Computed values

When La4SnPbO10 (P2/m) is calculated with HSE06, the a is 6.589 Å, the cell length b is 3.416 Å, the unit cell dimension c is 9.790 Å, the ρ_calc is 7.851 g/cm3, the average nearest-neighbor distance is 2.237 Å and the lattice parameter β (conventional cell) is 91.08 degrees. We ran r²SCAN on NbV2CrN4 (Cmmm, no. 65) and found that its a is 5.941 Å, its cell length b is 8.571 Å, its unit cell dimension c is 3.003 Å, its ρ_calc is 6.576 g/cm3 and its average nearest-neighbor distance is 2.097 Å. When TaPt2S2Se4 (P3m1, no. 156) (-1% [11-20] uniaxial strain) is calculated with r2SCAN+D3(BJ), the a is 3.589 Å, the unit cell dimension c is 17.19 Å, the ρ_calc is 8.288 g/cm3, the average nearest-neighbor distance is 2.482 Å, the shortest center-to-vertex distance in the Pt coordination polyhedron is 2.402 Å and the longest Pt bond length in the first coordination shell is 2.489 Å. When SrMnSn (P4/nmm, no. 129) (at 0.5 GPa) is calculated with r²SCAN, the a is 4.663 Å, the unit cell dimension c is 7.661 Å, the ρ_calc is 5.210 g/cm3, the average nearest-neighbor distance is 3.029 Å, the shortest center-to-vertex distance in the Sn coordination polyhedron is 2.837 Å and the longest Sn bond length in the first coordination shell is 2.837 Å. In experiments on SrMnSn (P4/nmm) at ambient pressure, a = 4.659, c = 7.743 Å (diffraction). When Ba3SiS4O (R3m, no. 160) is calculated with HSE06, the a is 9.238 Å, the unit cell dimension c is 10.25 Å, the ρ_calc is 3.844 g/cm3, the average nearest-neighbor distance is 2.347 Å, the shortest center-to-vertex distance in the S coordination polyhedron is 2.129 Å and the longest S bond length in the first coordination shell is 3.563 Å. When SrNi3B (Imma) is calculated with r²SCAN, the a is 4.990 Å, the cell length b is 7.415 Å, the unit cell dimension c is 7.916 Å, the ρ_calc is 6.225 g/cm3 and the average nearest-neighbor distance is 2.220 Å. We ran r²SCAN on Cu3SbSe4 (I-42m, no. 121) and found that its a is 5.664 Å, its unit cell dimension c is 11.29 Å, its ρ_calc is 5.759 g/cm3, its average nearest-neighbor distance is 2.426 Å, its shortest center-to-vertex distance in the Se coordination polyhedron is 2.399 Å and its longest Se bond length in the first coordination shell is 2.610 Å. As measured, it has a = 5.661, c = 11.28 Å (diffraction) and a density of 6 g/cm³ (298 K, pycnometric). When RbLiCuAs (P21/m) (+1% biaxial strain in the (001) plane) is calculated with HSE06, the a is 6.395 Å, the cell length b is 5.027 Å, the unit cell dimension c is 6.555 Å, the ρ_calc is 3.647 g/cm3, the average nearest-neighbor distance is 2.678 Å and the shortest center-to-vertex distance in the Rb coordination polyhedron is 3.394 Å. When In2Si2O7 (P21/m) (+0.75% uniaxial strain along [100]) is calculated with r²SCAN, the a is 4.986 Å, the cell length b is 7.682 Å, the unit cell dimension c is 7.217 Å, the ρ_calc is 5.079 g/cm3, the average nearest-neighbor distance is 1.714 Å and the shortest center-to-vertex distance in the In coordination polyhedron is 2.131 Å. Experiment gives unstrained In2Si2O7 (C2/m) a density of 5112 kg/m³. When alpha-NbO2 (I41/a, no. 88) (at 6 GPa) is calculated with HSE06, the a is 13.59 Å, the unit cell dimension c is 5.902 Å, the ρ_calc is 6.086 g/cm3, the average nearest-neighbor distance is 1.937 Å, the shortest center-to-vertex distance in the O coordination polyhedron is 1.906 Å and the longest O bond length in the first coordination shell is 2.147 Å. As measured, NbO2 (I41/a) at ambient pressure has a density of 5.9 g/cm³ (X-ray). As measured, NbO2 (low-temperature tetragonal, I41/a) at ambient pressure has a = 13.7, c = 5.987 Å (298 K). When In2HfSe3 (P21/m) is calculated with rev-vdW-DF2, the a is 8.146 Å, the cell length b is 3.838 Å, the unit cell dimension c is 10.57 Å, the ρ_calc is 6.545 g/cm3, the average nearest-neighbor distance is 2.773 Å and the lattice parameter β (conventional cell) is 97.97 degrees. When Ru2PtAl3 (P4/mmm, no. 123) (at 20 GPa) is calculated with r²SCAN, the a is 2.941 Å, the unit cell dimension c is 8.696 Å, the ρ_calc is 10.56 g/cm3, the average nearest-neighbor distance is 2.504 Å, the shortest center-to-vertex distance in the Ru coordination polyhedron is 2.471 Å and the longest Ru bond length in the first coordination shell is 2.534 Å. We ran PBEsol on ordered Mg0.5Cd0.25Zn0.25O (Pm, no. 6) (+0.8% [100] uniaxial strain) and found that its a is 5.362 Å, its cell length b is 3.321 Å, its unit cell dimension c is 5.799 Å, its ρ_calc is 4.670 g/cm3, its average nearest-neighbor distance is 1.991 Å and its shortest center-to-vertex distance in the Mg coordination polyhedron is 1.931 Å. We ran r²SCAN on Lu4Sc2IrO12 (P1, no. 1) and found that its a is 6.199 Å, its cell length b is 6.229 Å, its unit cell dimension c is 6.292 Å, its ρ_calc is 8.360 g/cm3 and its average nearest-neighbor distance is 2.034 Å. We ran r²SCAN on Sc5AlGaN7 (R3m, no. 160) ((0001)-plane biaxial strain: -1.5%) and found that its a is 3.076 Å, its unit cell dimension c is 53.63 Å, its ρ_calc is 4.756 g/cm3, its average nearest-neighbor distance is 2.176 Å, its shortest center-to-vertex distance in the Al coordination polyhedron is 2.102 Å and its longest Al bond length in the first coordination shell is 2.104 Å. When PdAu2 (C2/m, no. 12) (-2.4% [010] uniaxial strain) is calculated with r²SCAN, the a is 9.065 Å, the cell length b is 3.974 Å, the unit cell dimension c is 5.807 Å, the ρ_calc is 16.67 g/cm3, the average nearest-neighbor distance is 2.830 Å and the shortest center-to-vertex distance in the Pd coordination polyhedron is 2.821 Å. We ran r²SCAN on BaIn6Sn2 (P4/mmm, no. 123) (remark: doubtful: the k-mesh, or the interpolation on it, may be too coarse) and found that its a is 4.806 Å and its unit cell dimension c is 11.51 Å. We ran HSE06 on hafnon (HfSiO4) (+0.5% [001] uniaxial strain) and found that its a is 6.550 Å, its unit cell dimension c is 5.976 Å, its ρ_calc is 7.010 g/cm3, its average nearest-neighbor distance is 1.703 Å, its longest Hf bond length in the first coordination shell is 2.258 Å and its mean lateral strain ε_lat is -0.150 %. When unstrained HfSiO4 (hafnon, I41/amd) is measured, a = 6.57, c = 5.96 Å. When unstrained HfSiO4 (hafnon, zircon type, I41/amd) is measured, the density is 7 g/cm³. When PdZrF6 (R-3, no. 148) (at 3 GPa) is calculated with r²SCAN, the a is 5.007 Å, the unit cell dimension c is 14.87 Å, the ρ_calc is 4.809 g/cm3, the average nearest-neighbor distance is 2.030 Å, the shortest center-to-vertex distance in the Zr coordination polyhedron is 2.015 Å and the longest Zr bond length in the first coordination shell is 2.015 Å. We ran rev-vdW-DF2 on HfSnSe2Te2 (C2/m, no. 12) and found that its a is 14.38 Å, its cell length b is 3.853 Å, its unit cell dimension c is 7.179 Å, its ρ_calc is 6.841 g/cm3, its average nearest-neighbor distance is 2.800 Å and its lattice parameter β (conventional cell) is 119.9 degrees. When HfZr5C3N3 (Cm, no. 8) ((001)-plane biaxial strain: -1.2%) is calculated with r²SCAN, the a is 12.25 Å, the cell length b is 3.189 Å, the unit cell dimension c is 7.929 Å, the ρ_calc is 8.025 g/cm3, the average nearest-neighbor distance is 2.276 Å and the shortest center-to-vertex distance in the C coordination polyhedron is 2.265 Å. We ran r²SCAN on Cu2ZnSnS4 (Ama2, no. 40) (+2.4% [100] uniaxial strain) and found that its a is 7.852 Å, its cell length b is 7.711 Å, its unit cell dimension c is 10.63 Å, its ρ_calc is 4.535 g/cm3, its average nearest-neighbor distance is 2.307 Å and its shortest center-to-vertex distance in the S coordination polyhedron is 2.239 Å. As measured, unstrained Cu2ZnSnS4 (tetragonal) has a density of 4.55 g/cm³ (calculated from X-ray cell). When AlGeSb (P-3m1, no. 164) is calculated with r²SCAN, the a is 4.266 Å, the unit cell dimension c is 10.58 Å, the ρ_calc is 4.409 g/cm3 and the average nearest-neighbor distance is 2.601 Å. We ran r2SCAN+D3(BJ) on CdI2-type HfSe2 and found that its a is 3.744 Å, its unit cell dimension c is 6.200 Å, its ρ_calc is 7.425 g/cm3 and its average nearest-neighbor distance is 2.662 Å. In the lab, it shows a = 3.748, c = 6.159 Å (octahedral coordination) and a density of 7.46 g/cm³.